DFT results

SF$_{4}$ on an a-SiO$_{2}$ surface with an OH density of 4.1 nm⁻², coverage 0.69 × 10¹⁴ cm⁻², molecular state by rev-vdW-DF2//r2SCAN+rVV10 (remark: the same calculation in r2SCAN+rVV10 missed its lab check; one small patch, and a learned potential made the glass; the surface is metastable, as it has a lower form) → adsorption energy (negative if bound) -0.55 eV
fluorine–xenon neutral-atom pair in isolation, lowest state identified, atoms colliding head-on, vs. initial relative kinetic energy by scalar-relativistic PBE0 (remark: not checked against measurements) → distance of closest approach (at 1 eV) 1.811 Å, distance of closest approach (at 3 eV) 1.645 Å, distance of closest approach (at 10 eV) 1.416 Å, distance of closest approach (at 30 eV) 1.195 Å, distance of closest approach (at 100 eV) 0.954 Å, distance of closest approach (at 300 eV) 0.724 Å
polar orthorhombic (Pca21) HfO2 with Zr on 50% of the cation sites, with the dopants filling adjacent cation planes in turn, normal to the polar phase's b axis, stress-free, Hf16Zr16O64 cell, uniform polarization reversal through the tetragonal structure by r2SCAN+rVV10 → volume per cation site (at the transition state) 33.55 Å³, calculated band gap (at the transition state) 4.9 eV
beta-Ga$_{2}$O$_{3}$, pair made of a carbon atom occupying an oxygen lattice site and a nitrogen atom occupying an oxygen lattice site, minimum-energy configuration at every charge state by DD-r2SCAN (remark: not checked against measurements) → lowest principal value of the elastic dipole (positive if it expands the crystal) (charge +1, Fermi level at the valence band top) -0.9 eV, middle principal value of the elastic dipole (positive if it expands the crystal) (charge +1, Fermi level at the valence band top) 10.6 eV, highest principal value of the elastic dipole (positive if it expands the crystal) (charge +1, Fermi level at the valence band top) 15.8 eV
amorphous oxide with a metal composition of In:Ga:Zn = 2:1:2, O atom (neighbours In at 2.09 Å (which has 6 O), In at 2.09 Å (4 O), In at 2.10 Å (6 O); 2.4 Å from the defect) at interstitial H (charge -1; as H on metal; nearest metals Ga at 1.7 Å, Ga at 1.8 Å, In at 2.7 Å, Zn at 3.0 Å and Ga at 3.3 Å) by r2SCAN ΔSCF (remark: not checked against measurements; a learned potential made the glass; usually not the lowest form at this charge; without the cell's charged background, about 0.2 eV higher per unit of positive charge) → core-level O 1s binding-energy shift (relative to its element's mean in the defect-free film) -0.73 eV
clean (100) facet of the cubic polymorph of TaN (distorted structure), F atom (bonded to Ta of the surface; one of 2 alike) of reacted XeF2 (split into Xe (on Ta) and 2 × F (on Ta)), adsorbed at an areal density of 0.65/nm² by PBEsol ΔSCF on r2SCAN+rVV10 geometries (remark: not checked against measurements; the thin slab distorts; the surface is metastable, as it has a lower form; the slab is probably too thin, so it may be 0.4 eV off; other products may be lower) → core-level F 1s binding-energy shift (relative to F bonded to Xe in gaseous XeF2, after adding the adsorbate-free surface's work function) -3.67 eV
one Mo adatom on a free-standing one-layer h-BN sheet with a single B vacancy whose 3 rim atoms are O in place of the host atoms by rev-vdW-DF2 on r2SCAN+rVV10 geometries (remark: the same calculation in r2SCAN+rVV10 missed its lab check) → binding energy (at its deepest site, against the free atom, positive if bound) 0.30 eV, energy relative to the free atom (at the transition state for passing through) 2.22 eV, energy relative to an adatom on the pristine sheet (at its deepest site) -0.04 eV, energy relative to an adatom on the pristine sheet (at the transition state for passing through) 2.47 eV
wurtzite Al$_{0.67}$Sc$_{0.33}$N(0001) thin-film capacitor with its top and bottom Pt(111) electrodes shorted together, film: 12 cation layers, single domain, alloy ordering: zigzag minority-cation chains, electrodes: FCC Pt strained to film, interfaces: abrupt by r2SCAN+rVV10 (remark: the same calculation in HSE06 missed its lab check) → electron barrier (interface that the polarization points away from) 1.86 eV, electron barrier (interface that the polarization points toward) 2.19 eV, hole barrier (interface that the polarization points away from) 1.46 eV, hole barrier (interface that the polarization points toward) 1.14 eV
aqueous-phase [Zr(C$_{2}$H$_{4}$NO$_{2}$)$_{2}$(OH)$_{2}$(H$_{2}$O)$_{2}$], dodecahedral, singlet, ligand bound by 2 amine N and 2 carboxyl O; ligand, in any protonation state: glycinate by B3LYP-D4/C-PCM with 12 explicit outer waters → mean bond length from Zr to the ligand's carboxyl O 2.179 Å, mean bond length from Zr to the ligand's amine N 2.409 Å, mean bond length from Zr to hydroxide 2.103 Å, mean bond length from Zr to water 2.364 Å, number of hydrogen bonds donated to the outer waters 5, number of hydrogen bonds accepted from the outer waters 6
H/Si$_{0.5}$Ge$_{0.5}$(100)-(2×1) at a coverage of one H on each dimer atom, etch step (*GeH)(*Si)2SiF + HF(g) + H2O(g) → (*GeH)(*Si)SiF2 + *SiH + H2O(g) (HF breaking the Si-Si back bond, with H2O as the proton's relay), attack on the 2.36 Å bond of Si, initial distances to F, Si, Si and Ge of 1.62, 2.35, 2.36 and 2.46 Å respectively, 1.22 nm² slab cell by r2SCAN+rVV10 (remark: one random arrangement of the alloy) → Si-F distance at the transition state (a bond that the reaction forms) 1.66 Å, O-H distance at the transition state (a bond that the reaction forms) 1.00 Å, Si-H distance at the transition state (a bond that the reaction forms) 2.06 Å, F-H distance at the transition state (a bond that the reaction breaks) 1.57 Å, O-H distance at the transition state (a bond that the reaction breaks) 1.07 Å, Si-Si distance at the transition state (a bond that the reaction breaks) 3.09 Å
4H-CSi, pair made of a phosphorus atom occupying a silicon lattice site and a silicon vacancy, 4H polytype, charge 0, spin 3/2, on the hexagonal site of Si and the quasi-cubic site of Si, about Cs symmetry, nucleus: Si with 4 C at 1.84 to 1.90 Å, 3.71 Å from the atom with the most spin, mean of 2 alike by r2SCAN on HSE06 geometries → net spin on the atom (in its Voronoi cell) 0.006 electrons
polar orthorhombic (Pca21) HfO$_{2}$ with 12.5% Ce on the cation sites, the dopants filling adjacent cation planes in turn, normal to the a axis, Pbcm-mediated uniform switching, O displaced through the metal planes, Hf$_{28}$Ce$_{4}$O$_{64}$ supercell, no external stress by r2SCAN+rVV10 (remark: this method missed its lab check; real films switch at far lower fields) → intrinsic coercive field from the path's steepest slope (forward) 15.8 MV/cm, intrinsic coercive field from the path's steepest slope (backward) 15.7 MV/cm
gas-phase EI fragmentation pathway CrO$_{2}$Cl + e⁻ → CrO$_{2}$ + Cl⁺ + 2e⁻ by PBE0-D3(BJ)//ωB97X-D3(BJ) (remark: not checked against measurements; the double hybrid and the other functionals disagree) → thermochemical threshold energy at 0 K 16.50 eV
amorphous In-Ga-Zn oxide (In:Ga:Zn = 3:1:1), O atom (bonded to 2 In, 1 Ga and 1 Zn; 3.86 Å from the defect) at an O vacancy (charge 0; the missing O was bonded to 3 In; nearest metals In at 1.9 Å, In at 1.9 Å, In at 2.0 Å, Ga at 3.5 Å and In at 3.8 Å) by r2SCAN (remark: not checked against measurements; a learned potential made the glass; with the core hole its sign may differ) → initial-state O 1s binding-energy shift (relative to its element's mean in the defect-free film) 0.21 eV, initial-state O 1s binding-energy shift (relative to the same atom without the defect) -0.03 eV
Si(111) with an overlayer of SiO$_{2}$, O atom (bonded to 2 Si at 1.60 Å with an angle of 134°; 3.0 Å from the defect's centre; 5.2 Å into the amorphous SiO2 from the interface) at interstitial H (charge -1; 6.0 Å into the amorphous SiO2 from the interface) in a stack by PBEsol ΔSCF on HSE06 geometries (remark: atoms' shifts narrowly missed their lab check; one small model of the interface) → core-level O 1s binding-energy shift (relative to the same atom without the defect) -0.68 eV, initial-state part of the O 1s shift (relative to the same atom without the defect) -0.66 eV, final-state (screening) part of the O 1s shift (relative to the same atom without the defect) -0.02 eV
amorphous InGaZnO$_{4}$, O atom (of a hydroxyl; neighbours Ga at 1.95 Å (which has 4 O), In at 2.24 Å (6 O), In at 2.57 Å (5 O); H at 0.969 Å; 0.97 Å from the defect) at interstitial H (charge +1; as a hydroxyl; nearest metals Ga at 2.5 Å, In at 2.6 Å, In at 2.8 Å, Zn at 2.8 Å and Ga at 2.8 Å) by r2SCAN (remark: not checked against measurements; a learned potential made the glass; without the cell's charged background, about 0.2 eV higher per unit of positive charge; with the core hole its sign may differ) → initial-state O 1s binding-energy shift (relative to its element's mean in the defect-free film) 1.24 eV, initial-state O 1s binding-energy shift (relative to the same atom without the defect) 1.73 eV
aqueous-phase [HfF$_{3}$(OH)(H$_{2}$O)$_{2}$], geometry: octahedral, multiplicity: 1 by ωB97M-V/SMD//B3LYP-D4 with no outer waters → lowest Wiberg bond order from Hf to F 0.62, highest Wiberg bond order from Hf to F 0.69, Wiberg bond order from Hf to hydroxide 0.84, Wiberg bond order from Hf to water 0.33
Rh(PF3)3 adsorbed on Si-terminated MnP-type RhSi(011) (axes b < a < c) by rev-vdW-DF2 (remark: this method missed its lab check) → formation energy (against Rh(s), HF(g), PH3(g) and H2(g)) -7.90 eV
formation of Cl* and Si* from SiCl* on Si-terminated TiSi$_{2}$(111) (Strukturbericht C54) by harmonic transition-state theory on RPBE//rev-vdW-DF2 (remark: the surface itself rearranges) → log10 of the backward rate constant in s⁻¹ (300 °C, per site at unit coverages) 8.9
Ru(0001) (clean surface), surface Ru atom (bonded to 9 Ru, and to B and Cl of the adsorbate; 0.1 Å above the adsorbate-free surface's top heavy atom; one of 3 alike) beside intact adsorbed BCl3, adsorbed at an areal density of 0.99/nm² by RPBE ΔSCF on r2SCAN+rVV10 geometries (remark: its lab check passed, but had no case like this; at best metastable, as a reacted form is lower) → core-level Ru 3d5/2 binding energy (from the Fermi level, calibrated to one measured line) 279.76 eV, core-level Ru 3d5/2 binding-energy shift (relative to the substrate's own line) -0.23 eV
magnesium-doped wurtzite ZnO (25% of cation sites) with dopants filling consecutive basal planes in turn, unstressed, Zn$_{36}$Mg$_{12}$O$_{48}$ simulation cell, collective (uniform) polarization switching through a layered hexagonal intermediate structure by LDA (remark: not checked against measurements) → switching barrier 71.1 meV per formula unit, energy of the reversed state relative to the start, with the dopants left in place 0.0 meV per formula unit
isolated Cu atom on a suspended pristine 1H-WS$_{2}$ monolayer, activated state for permeation through the membrane by r2SCAN+rVV10 → deformation energy of the sheet 4.11 eV
Ni-terminated δ-Ni$_{2}$Si(100) (axes b < a < c) with adsorbed cyclo[C(C)CHCHCHCH] by optB88-vdW//rev-vdW-DF2 (remark: the same calculation in rev-vdW-DF2 missed its lab check) → formation energy (against CH4(g) and H2(g)) 7.08 eV
gas-phase dissociative electron attachment e⁻ + HNsBu2 → NsBu2 + H⁻, parent molecule: di-sec-butylamine by PBE0-D3(BJ)//ωB97X-D3(BJ) (remark: not checked against measurements) → thermochemical threshold energy at 0 K 3.17 eV
gaseous MoOCl(NH2)⁺, doublet, cation of: amidochlorooxomolybdenum by ωB97X-D3(BJ) → Hirshfeld spin population on the Cl atom 0.04, Hirshfeld spin population on the amido ligand 0.00
β-N$_{4}$Si$_{3}$ [#176] by r2SCAN+rVV10//rev-vdW-DF2 (remark: not checked against measurements; has imaginary modes) → formation energy -1.3 eV/atom [lab value: formation enthalpy = -828 kJ/mol (powder, 298.15 K, fluorine combustion calorimetry)]
H/In$_{2}$O$_{3}$(111) (bixbyite, 20.3 atoms nm⁻² adsorbed on the clean surface), 1.78 nm² surface cell by HSE06//r2SCAN+rVV10 (remark: a rebuilt layer, which a real surface needn't reach; electrons probably enter the slab's conduction band, so it's sensitive to the cell and method) → highest occupied level of the slab's upper half (relative to vacuum) -5.13 eV, lowest unoccupied level of the slab's upper half (relative to vacuum) -2.40 eV
Cu(100) (clean surface), surface Cu atom (bonded to 8 Cu, and to Mo of the adsorbate; level with the adsorbate-free surface's top heavy atom) beside reacted MoO2Cl2 (split into ClMoO2 (on Cu) and Cl (on Cu)), adsorbed at an areal density of 0.99/nm² by RPBE ΔSCF on r2SCAN+rVV10 geometries (remark: its lab check passed, but had no case like this; other products may be lower) → core-level Cu 2p3/2 binding energy (from the Fermi level, calibrated to one measured line) 932.89 eV, core-level Cu 2p3/2 binding-energy shift (relative to the substrate's own line) 0.08 eV
rutile TiO2 [P42/mnm], vacancy of O next to interstitial H, charge +1, C2v symmetry, local vibrational mode: the 2nd highest of 2 by r2SCAN (remark: the perfect host has unstable modes in r2SCAN; the H fills the vacancy) → harmonic wavenumber 1009 cm-1, harmonic wavenumber (78-site cell, one k-point) 987 cm-1
LaPd [Cmcm], r2SCAN structure, axes a < c < b by r2SCAN → mean Fermi velocity 5.82 ×10⁵ m/s
gaseous AlMe2(SiCl3), name: dimethyl(trichlorosilyl)aluminium by ωB97M-V//ωB97X-D3(BJ) → change in the cation's energy on relaxing from the neutral's geometry (the cation is rearranged) -1.13 eV, change in the anion's energy on relaxing from the neutral's geometry -0.63 eV
LaRe2Si2 [Imma], axes a < b < c by r2SCAN → lattice constant a 4.154 Å, lattice constant b 4.248 Å, lattice constant c 21.010 Å [lab value: a = 4.116, b = 4.206, c = 20.89 Å (diffraction, on the paper's own axes)]